Simulation summary

PBEsol run on Cd3Zn2Se3TeS (space group #8) finished: formation energy per atom = -0.55 eV per atom
HSE06 run on Ca2PtO4 (space group Cmmm) finished: formation energy per atom = -2.09 eV per atom
MACE-MPA-0 (machine-learned potential) run on L12 TiPd3 finished: formation energy per atom = -0.64 eV per atom; vs observed: TiPd3 (P63/mmc): formation enthalpy -260 kJ/mol
LDA run on Hf2CoMg (space group #216) (remark: doubtful: it includes the strain energy of another functional's geometry) finished: formation energy per atom = 0.29 eV per atom
LDA run on TiRhCoCu (space group Pmmm) (remark: doubtful: it includes the strain energy of another functional's geometry) finished: formation energy per atom = -0.41 eV per atom
PET-OMat-S (machine-learned potential) run on CoAuCu2In8 (space group #139) finished: formation energy per atom = -0.06 eV per atom
SevenNet-0 (machine-learned potential) run on Cu4MnTe4 (space group I-42m) finished: formation energy per atom = -0.11 eV per atom
MACE-MPA-0 (machine-learned potential) run on Sc8TeSe3 (space group #107) finished: formation energy per atom = -0.94 eV per atom
HSE06+D3(BJ) run on Hf2ZrSn2Te10 (space group #164) (remark: doubtful: it includes the strain energy of another functional's geometry) finished: formation energy per atom = -0.63 eV per atom
vdW-DF run on AgTi7 (space group #225) finished: formation energy per atom = 0.11 eV per atom
SevenNet-l3i5 (machine-learned potential) run on wurtzite ZnSe (space group #186), wurtzite-type initial configuration finished: formation energy per atom = -0.71 eV per atom; vs observed: ZnSe (F-43m): formation enthalpy -163 kJ/mol, or -0.8447 eV/atom (298 K)
PBEsol run on Mo4Cr3WMn4In4 (space group #215) finished: formation energy per atom = 0.36 eV per atom